First-principles data

r2SCAN predicts that MgNiO2 (C2/m) has an atomic volume of 9.1 Å^3/atom.
HSE06 predicts that NbI$_3$ (niobium(III) iodide) (#193) has an atomic volume of 46.0 Å^3/atom.
PBE gives CuSe$_3$S$_6$ (#5) an atomic volume of 38.0 Å^3/atom.
r2SCAN predicts that CaCu3Ru4O12 (Im-3) has an atomic volume of 10.2 Å^3/atom. Experimentally, CaCu3Ru4O12 (Im-3) has a volume of 10.25 Å³/atom (diffraction).
r2SCAN predicts that TiFeBe$_4$ (#216) has an atomic volume of 9.4 Å^3/atom.
r2SCAN+rVV10 gives Pb6Te5I2 (P-1) an atomic volume of 37.0 Å^3/atom.
PBEsol gives LuFe$_4$Si$_2$ (#136) an atomic volume of 12.6 Å^3/atom.
r2SCAN+rVV10 predicts that KSiB$_3$ (#8) has an atomic volume of 12.7 Å^3/atom.
r2SCAN predicts that LiPbBr$_3$ (#161) has an atomic volume of 29.7 Å^3/atom.
r2SCAN predicts that Ca2PbIrO6 (Pc) has an atomic volume of 13.3 Å^3/atom.
r2SCAN predicts that La$_6$Sb$_5$Te$_7$ (#25) (spin-unpolarized) has an atomic volume of 31.7 Å^3/atom.
r2SCAN+U predicts that Cr$_2$O$_3$ (chromium sesquioxide) (#155) has an atomic volume of 9.7 Å^3/atom. In experiments on Cr2O3 (R-3c), the volume is 9.64 Å³/atom (298 K, diffraction).